Computed values

## Pt3S2Se4 (C2/m), -2.4% uniaxial strain along [010]
DFT-LDA results
density of states N(E) averaged over approximately E_F ± 0.2 eV: 0.157 states/eV per atom

## NbCoSn (F-43m), +1.5% biaxial strain in the (001) plane, other dimensions held
DFT (PBEsol) results
remark: doubtful
static dielectric constant κ: 37.2

## ordered Si0.5Ge0.5 (R-3m, no. 166)
DFT (PBE) results
bulk modulus B: 74 GPa

## Al3ScC3 (P63/mmc, no. 194), uniaxially strained by -1% along [0001]
DFT (PBEsol) results
unit-cell parameter a: 3.350 Å
c lattice constant: 16.48 Å
density: 3.359 g/cm³
mean nearest-neighbour distance: 2.054 Å
smallest first-neighbour distance of carbon: 1.934 Å
largest C–ligand distance in the first coordination shell: 2.057 Å
measured: unstrained Al3ScC3 (P63/mmc): a = 3.355, c = 16.776 Å (diffraction)

## GaIn2P3 (P3m1, no. 156)
DFT (PBE) results
atomic volume: 24.6 Å³/atom

## SnTiPb2O6 (P4mm, no. 99), uniaxially strained by -2.4% along [001]
MACE-MPA-0 (machine-learned potential) results
energy relative to the unstrained structure: 1.390 meV atom⁻¹
longitudinal stress in uniaxial tension (+) or compression (−): -1.549 GPa

## CdI2-type SnSe2, pressurized to 6 GPa
PET-OMat-S+D3(BJ) (machine-learned potential) results
remark: without LO-TO splitting
top zone-centre optical mode: 241 cm-1

## As2S3 (R-3m)
DFT-LDA results
remark: without LO-TO splitting
top zone-centre optical mode: 342 cm-1